Simulation summary

Task: estimate the r²SCAN result for Al3Mo2Cu in P4/mmm ((001) in-plane biaxial strain of -2%).
Answer: mean density of states in a window of roughly ±0.2 eV centred on E_F 0.513 states/eV per atom and average in-plane stress (tensile positive) -5.130 GPa

Q: What does PBEsol give for ordered MgSe0.25S0.25Te0.5 in Ama2?
A: The average volume per atom is 28.5 A^3/atom.

Task: estimate the DD-RSH-CAM result for C3H6Cl6Si3 in P-1 (at 2 GPa).
Answer: calculated min. direct gap 8.462 eV

Q: What does r²SCAN give for Cs4HfO4 in C2/m?
A: The heat of formation is -1.88 eV/atom.

Task: estimate the PBEsol result for Ge6SnSSe6 in R3m (remark: doubtful: it relaxed to a cell whose proportions differ from the given one's by over 8%).
Answer: heat of formation -0.27 eV/atom

Task: estimate the HISS result for Ba2Au6Tl5Pb in Pm.
Answer: mean density of states in a window of roughly ±0.4 eV centred on E_F 0.305 states/eV per atom

Q: What does GW (G0W0 from PBE) give for CuAu-ordered GaP0.5As0.5 ((001) in-plane biaxial strain of +1%)?
A: The calculated band-gap energy is 1.50 eV.
Measurements on unstrained GaP0.5As0.5 (alloy, F-43m) find a band gap of 2.0 eV (300 K).

Q: What does HSE06 give for Ta3CoBi in P21/m (same cell size and shape as Zr3CoBi)?
A: The mean density of states in a window of roughly ±0.2 eV centred on E_F is 0.457 states/eV per atom.

Q: What does WC give for Pb2ZnTcO6 in I4/m (remark: doubtful: a missing or small moment may come from starting with too little spin, or none)?
A: The mean density of states in a window of roughly ±0.2 eV centred on E_F is 0.441 states/eV per atom.

Q: What does HSE06 give for ordered Mg0.5Cd0.5S0.5Te0.25Se0.25 in P4/mmm?
A: The heat of formation is -0.88 eV/atom.

Task: estimate the optB88-vdW result for Hf4CdGaN2 in P-6m2.
Answer: average volume per atom 16.1 A^3/atom

Task: estimate the HLE16 result for MgHgS2 in P21/m.
Answer: electron band mass 0.37 mₑ

Task: estimate the MS0 result for Ce2O2Cl5 in Cmmm ((010) in-plane biaxial strain of -0.75%).
Answer: average volume per atom 26.7 A^3/atom

Q: What does r²SCAN give for Cd3Hg2ZnTe6 in Cm (+1.5% biaxial strain in the (001) plane)?
A: The energy difference ΔE with respect to the unstrained lattice is 3.119 meV per atom and the average in-plane stress (tensile positive) is 1.040 GPa.

Q: What does PBEsol give for V3Ag2 in I4/mmm?
A: The mean density of states in a window of roughly ±0.2 eV centred on E_F is 0.786 states/eV per atom, the Hill-averaged shear modulus G_H is 51.85 GPa, the E_Hill is 139.9 GPa, the single-crystal elastic constant C11 is 247.2 GPa, the single-crystal elastic constant C12 is 109.2 GPa and the single-crystal elastic constant C13 is 133.7 GPa.

Task: estimate the MS-B86bl result for CaMnPH in P63mc (remark: not the ground state; doubtful: it relaxed to a cell whose proportions differ from the given one's by over 8%).
Answer: net magnetic moment μ 1.24 Bohr magnetons per atom

Task: estimate the MS0 result for VSn2S3Te2Se in Cm (remark: doubtful: it includes the strain energy of another functional's geometry).
Answer: heat of formation -0.38 eV/atom

Q: What does HSE06 give for SrPtBr6 in R-3 (same cell size and shape as SrNiBr6)?
A: The average nearest-neighbour interatomic distance is 2.542 angstrom and the avg. NN distance at the Pt site (6 neighbors) is 2.463 angstrom.

Task: estimate the HISS result for Pu in Fddd (remark: doubtful: it relaxed to a cell whose proportions differ from the given one's by over 8%).
Answer: average volume per atom 17.2 A^3/atom
Experimentally, Pu (P21/m) has a volume of 20.03 Å³/atom (diffraction).

Q: What does M05-2X give for ordered GaP0.6As0.4 in C2 (applied [010]–[001] shear of +1.12%)?
A: The calculated band-gap energy is 3.95 eV.
As measured, unstrained GaP0.6As0.4 (alloy, F-43m) has a band gap of 2.1 eV (300 K).

Task: estimate the MACE-MPA-0 (machine-learned potential) result for Nb3Ni4 in I4/mmm (remark: without LO-TO splitting).
Answer: highest Γ-point phonon frequency 204 cm^-1

Q: What does PBEsol give for Ni2Co7 in Immm (+2% biaxial strain in the (100) plane)?
A: The mean density of states in a window of roughly ±0.2 eV centred on E_F is 1.096 states/eV per atom, the spin polarization near E_F is -72.17 %, the largest single-site spin moment (m_max) is 1.730 μB, the energy difference ΔE with respect to the unstrained lattice is 12.01 meV per atom and the average in-plane stress (tensile positive) is 8.945 GPa.

Q: What does HSE06 give for SrCuSeF in P4/nmm?
A: The heat of formation is -2.23 eV/atom.

Task: estimate the PET-MAD-S 1.6+D3(BJ) (machine-learned potential) result for C6H22Br4N2Sn in P-1 (at 3 GPa).
Answer: average volume per atom 9.7 A^3/atom

Q: What does PET-OMat-S (machine-learned potential) give for Ru3CuCo3 in R3m?
A: The average volume per atom is 12.5 A^3/atom.

Task: estimate the SevenNet-0 (machine-learned potential) result for TiNi5As in P4/mmm.
Answer: heat of formation -0.39 eV/atom

Task: estimate the rVV10 result for C4H5NO4S in P-1 (+4.5% biaxial strain in the (001) plane, other dimensions held).
Answer: energy difference ΔE with respect to the unstrained lattice 3.313 meV per atom and average in-plane stress (tensile positive) 0.980 GPa

Task: estimate the PBEsol result for Ni8AuCoSn2 in P3m1.
Answer: density 10.75 g/cm^3, average nearest-neighbour interatomic distance 2.506 angstrom, unit-cell parameter a 4.117 angstrom, unit-cell parameter c 10.13 angstrom and avg. NN distance at the Co site (8 neighbors) 2.517 angstrom

Q: What does PBEsol give for famatinite-type Cu3AsSe4 ((110) in-plane biaxial strain of +1.5%)?
A: The mean density of states in a window of roughly ±0.2 eV centred on E_F is 0.365 states/eV per atom, the energy difference ΔE with respect to the unstrained lattice is 2.688 meV per atom and the average in-plane stress (tensile positive) is 1.549 GPa.

Q: What does r²SCAN give for Hf3Fe in Cmcm?
A: The mean density of states in a window of roughly ±0.2 eV centred on E_F is 1.067 states/eV per atom.

Task: estimate the HSE06 result for B3 TiC (remark: doubtful: it includes the strain energy of another functional's geometry).
Answer: heat of formation -0.30 eV/atom
Measurements on TiC (NaCl type, Fm-3m) find a formation enthalpy of -185 kJ/mol, or -0.959 eV/atom (298 K).

Q: What does HSE06 give for stannite Cu2ZnSiTe4 ((110) in-plane biaxial strain of -3%)?
A: The unit-cell parameter a is 5.976 angstrom, the unit-cell parameter c is 11.62 angstrom, the density is 5.859 g/cm^3, the average nearest-neighbour interatomic distance is 2.538 angstrom, the minimum first-shell distance around Te is 2.511 angstrom and the maximum first-shell bond length around tellurium is 2.688 angstrom.
In the lab, unstrained Cu2ZnSiTe4 (stannite, I-42m) shows a density of 5.77 g/cm³ (300 K, X-ray). In the lab, unstrained Cu2ZnSiTe4 (tetragonal, I-42m) shows a = 5.972 Å.